DFT-r2SCAN gives Ti3CrRbO8 (Cm) a largest spin moment on one atom of 2.850 μB.
PBE+U predicts that NaYCr2O6 (Pmn21) has a largest spin moment on one atom of 2.170 μB.
DFT (LDA) gives a two-dimensional (2D) nanosheet of CrAgP2Se6 (+3.6% uniaxial strain in its plane, at right angles to a shortest lattice vector, other dimensions held) a largest spin moment on one atom of 3.203 μB.
PBE+U predicts that AlGd2Ge2 (C2/c) has a largest spin moment on one atom of 6.990 μB.
DFT-r2SCAN gives a two-dimensional (2D) nanosheet of CrSBr (chromium thiobromide) (+2.4% uniaxial strain in its plane, at right angles to a shortest lattice vector, other dimensions held) a largest spin moment on one atom of 3.074 μB, an energy relative to the unstrained cell of 5.129 meV/atom and a uniaxial stress, positive in tension of 2.414 N/m.
DFT-r2SCAN predicts that In2MnBa2O6 (I4/mmm) has a largest spin moment on one atom of 3.980 μB.
PBE+U gives In2V3O8 (P4bm) a largest spin moment on one atom of 1.030 μB.
r2SCAN+rVV10 predicts that VInP2Cl2 (Pm) (+0.5% biaxial strain in the (100) plane) has a largest spin moment on one atom of 1.919 μB.
DFT-PBE gives TaNbV2Ni2 (Amm2) a largest spin moment on one atom of 0.000 μB.
revTPSS predicts that BaMn2As2 (barium manganese arsenide) (I4/mmm) has a largest spin moment on one atom of 3.441 μB. When BaMn2As2 (I4/mmm) is measured, the ordered moment is 3.88 μB (tetragonal ThCr2Si2-type, for Mn, 10 K, neutron powder diffraction).
DFT-PBEsol gives a two-dimensional (2D) nanosheet of CuBr2 (copper dibromide) a largest spin moment on one atom of 0.000 μB.
PBE+U predicts that PbNiBiO5 (C2/m) has a largest spin moment on one atom of 1.780 μB.